Computed values

With HSE06, we obtain for HfSTe in P3m1 a computed band gap Eg of 0.00 eV.

With HSE06, we obtain for PbCd2S2Se in P3m1 a computed band gap Eg of 1.80 eV.

With PBEsol, we obtain for PtNiCu2Al4 in Pmmm (+2% biaxial strain in the (001) plane) a computed band gap Eg of 0.00 eV.

With PBEsol0, we obtain for InScO3 in P63/mmc a computed band gap Eg of 4.57 eV.

With HSE06, we obtain for stannite Cu2ZnSnS4 a computed band gap Eg of 1.20 eV.

Calculations on ScGaAl2P4 in P4/mmm (+2% biaxial strain parallel to (001)) with r2SCAN yield a computed band gap Eg of 0.00 eV.

With RPBE+D3, we obtain for an isolated sheet of BiSb3Te6 a computed band gap Eg of 0.81 eV.

Calculations on NbW2Mo in P2/m with PBE yield a computed band gap Eg of 0.00 eV.

With r2SCAN, we obtain for Y2VPO8 in I-4m2 (-1% biaxial strain in the (001) plane) a computed band gap Eg of 3.37 eV.

With PW91, we obtain for CaMgTa2N4 in I-4m2 a computed band gap Eg of 0.00 eV.

Calculations on NaPt2S3 in R-3m with GW (G0W0 from PBEsol) yield a computed band gap Eg of 1.72 eV.

With r²SCAN+rVV10, we obtain for Sc3TiN4 in Pm-3m (lattice parameters set to YSc3N4 values) a computed band gap Eg of 0.00 eV.

With rev-vdW-DF2, we obtain for GeBi3SbTe7 in P3m1 (-1.2% axial strain in the [11-20] direction) a computed band gap Eg of 0.32 eV.

With r²SCAN+rVV10, we obtain for ZrMoO4 in P21 (+3% axial strain in the [001] direction) a computed band gap Eg of 0.00 eV.

Calculations on InGa2Al3As6 in Pm with PBEsol yield a computed band gap Eg of 0.73 eV.

Calculations on GeSi3O8 in C2/m (-0.75% biaxial strain parallel to (100)) with PBEsol yield a computed band gap Eg of 4.00 eV.

Calculations on Sc7GaN8 in C2/m with PBE yield a computed band gap Eg of 0.24 eV.

With WC, we obtain for sellaite (MgF2) (-1.5% axial strain in the [100] direction) a computed band gap Eg of 6.76 eV. In experiments on unstrained MgF2 (P42/mnm), the optical gap is 11.8 eV (single crystal, approximate one-photon absorption edge).

With PBEsol, we obtain for GeHf2O6 in C222 (remark: doubtful) a computed band gap Eg of 4.35 eV.

With PBEsol, we obtain for Sr2ZrTiO6 in I4/m (-1.5% biaxial strain in the (110) plane) a computed band gap Eg of 2.59 eV.

Calculations on Rb2Se in P63/mmc (at 0.5 GPa) with WC yield a computed band gap Eg of 1.51 eV.

Calculations on rutile-type ZrO2 (-1% biaxial strain parallel to (001)) with HSE06@PBE yield a computed band gap Eg of 5.64 eV. Experimentally, unstrained ZrO2 (phase not stated) has a band gap of 5.8 eV.

Calculations on AgI in Fm-3m with r2SCAN yield a computed band gap Eg of 1.22 eV. Measurements on AgI (phase not stated) find a band gap of 2.8 eV (direct).

With PBEsol, we obtain for LiNbSe3 in R-3c (at 16 GPa) a computed band gap Eg of 0.00 eV.

Calculations on HfZrNi6B in P4mm with PBE yield a computed band gap Eg of 0.00 eV.

Calculations on CsCdBr3 in P63/mmc (+1% uniaxial strain along [11-20]) with HSE06@PBE yield a computed band gap Eg of 3.97 eV. As measured, unstrained CsCdBr3 (P63/mmc) has an optical gap of 4.1 eV (experimental value quoted from earlier work).

Calculations on an isolated sheet of GaSe (ε_biax = +1% in plane) with PBEsol yield a computed band gap Eg of 1.88 eV.

With LDA, we obtain for 21R-SiC a computed band gap Eg of 1.80 eV. Experimentally, it has a band gap of 2.86 eV (21R, 4.2 K, indirect, exciton gap (exciton binding energy not added)).

Calculations on CaZnSSe in P3m1 with PBEsol yield a computed band gap Eg of 1.76 eV.

Calculations on TiNb2MoN4 in P-3m1 with SCAN yield a computed band gap Eg of 0.00 eV.

Calculations on AlInGa2S6 in R3 (shear strain of +3.6% between the [0001] and [1-100] directions) with HSE06@PBE (remark: doubtful: the step to a band edge, which was taken from another method's bands, may not hold here) yield a computed band gap Eg of 1.87 eV.

With LAK, we obtain for LiMgH2 in P4/mmm (lattice parameters set to LiZnH2 values) a computed band gap Eg of 0.00 eV.